At the SG4 level, ordered Ga0.2Al0.8N (Imm2) (+1% uniaxial strain along [100]) shows a volume per atom of 10.6 Å3/atom.
According to MS-PBEl, ordered GaAs0.25Sb0.75 (Amm2) has a volume per atom of 27.8 Å3/atom.
At the r2SCAN+D3(BJ) level, Pd2LaCaAs2 (P-3m1) (+1.2% uniaxial strain along [11-20]) shows a volume per atom of 21.5 Å3/atom.
At the r2SCAN+D3(BJ) level, ZrAuAl (Amm2) shows a volume per atom of 18.2 Å3/atom.
As measured, Se (P21/c) has a volume of 29.81 Å³/atom (299 K, diffraction). At the rVV10 level, Se (P42/mnm) shows a volume per atom of 28.5 Å3/atom.
At the MS-PBEl level, CuLa (P6_3/mmc) shows a volume per atom of 25.1 Å3/atom.
At the vdW-DF-C09 level, BiScSb2Se2Te4 (Pm) shows a volume per atom of 29.8 Å3/atom.
According to SevenNet-0 (machine-learned potential), Ru2NbCN2 (Amm2) has a volume per atom of 10.6 Å3/atom.
According to r²SCAN, Ti3Mo3C4N2 (P4mm) has a volume per atom of 10.1 Å3/atom.
At the optB88-vdW level, InV2 (I4/mmm) (+3% uniaxial strain along [001]) shows a volume per atom of 16.3 Å3/atom.
At the r²SCAN level, Sr2RbCsP2 (P4mm) shows a volume per atom of 38.3 Å3/atom.
According to PBEsol, In3Ni3Pd2 (P-62m) has a volume per atom of 15.8 Å3/atom.
Measurements on AuTi (Pm-3m) find a volume of 17.23 Å³/atom (diffraction). At the SCAN level, AuTi (P4/mmm) (remark: doubtful: it relaxed to a cell whose proportions differ from the given one's by over 8%) shows a volume per atom of 16.4 Å3/atom.
According to r²SCAN, ordered ScTe1.75Se0.25 (P1) has a volume per atom of 30.3 Å3/atom.
At the SevenNet-l3i5+D3(BJ) (machine-learned potential) level, PNO2F6 (C2/m) (at 2 GPa) shows a volume per atom of 11.3 Å3/atom.
At the PBEsol level, AgHfGe (P-6m2) shows a volume per atom of 17.4 Å3/atom.